Calculated properties

We ran HSE on ZnBaAs2 (Imm2) and found that its theoretical least direct gap is 0.56 eV.
We ran r2SCAN+U on CoNiLa2O6 (R-3) and found that its theoretical least direct gap is 1.11 eV.
When TcVAcSrO6 (P21/m) is calculated with r²SCAN, the theoretical least direct gap is 0.42 eV.
We ran HSE on Pd2RbBr5 (C2/c) and found that its theoretical least direct gap is 1.81 eV.
We ran HSE on Y4Ca5O11 (C2/m) and found that its theoretical least direct gap is 5.21 eV.
When Na4TeO5 (I4) is calculated with HSE, the theoretical least direct gap is 3.86 eV.
When MgO4H2 (P-1) is calculated with HSE, the theoretical least direct gap is 4.74 eV.
Measurements on Cs2TeBr6 (Fm-3m) find an optical gap of 2.2 eV (optical). When vacancy-ordered double perovskite cesium hexabromotellurate(IV) (Fm-3m) is calculated with HSEsol, the theoretical least direct gap is 2.86 eV, the theoretical band gap with spin-orbit coupling is 2.49 eV, the density is 4.48 g/cm³ and the energy above competing phases is -102 meV/atom.
When LuKP2S6 (P-1) is calculated with HSE, the theoretical least direct gap is 3.61 eV.
When RuCrSr2O6 (R-3) is calculated with HSE, the theoretical least direct gap is 2.24 eV and the density is 6.04 g/cm³.
We ran HSE on NaK2SbS3 (Cc) and found that its theoretical least direct gap is 3.49 eV.
We ran HSE on NaKSO4 (P3m1) and found that its theoretical least direct gap is 7.17 eV.
We ran r2SCAN+U on Ni4Li2TeO8 (I4/mmm) and found that its theoretical least direct gap is 2.67 eV.
We ran HSE on Nb2LuKO7 (I-4m2) and found that its theoretical least direct gap is 3.70 eV and its density is 5.74 g/cm³.
We ran r2SCANh on HgBaO2 (C2/m) and found that its theoretical least direct gap is 4.18 eV, its density is 7.20 g/cm³ and its energy above competing phases is 43 meV/atom.
When ZrOTe (P213) is calculated with HSE, the theoretical least direct gap is 2.38 eV.
When TaI2Br3 (C2/m) is calculated with HSE, the theoretical least direct gap is 2.35 eV.
We ran r²SCAN on Cr5Cs6S8 (I4mm) and found that its theoretical least direct gap is 1.57 eV.
We ran r2SCAN+D4 on Si2H5Cl2 (P1) and found that its theoretical least direct gap is 5.34 eV.
When NbMnI5 (Ama2) is calculated with r2SCAN+U, the theoretical least direct gap is 0.46 eV.
We ran GGA-PBE on EuLi2SiS4 (I-42m) and found that its theoretical least direct gap is 0.46 eV.
When NaReO4 (I41/a) is measured, the density is 5.24 g/cm³. We ran HSE on scheelite-type sodium rhenate(VII) and found that its theoretical least direct gap is 5.40 eV, its theoretical band gap with spin-orbit coupling is 5.35 eV and its density is 5.23 g/cm³.
We ran r2SCAN+rVV10 on Mn5Co4S8Cl2 (P-4m2) and found that its theoretical least direct gap is 1.22 eV.
When Sn2CrNaS6 (P-31m) is calculated with r2SCAN+rVV10, the theoretical least direct gap is 1.86 eV.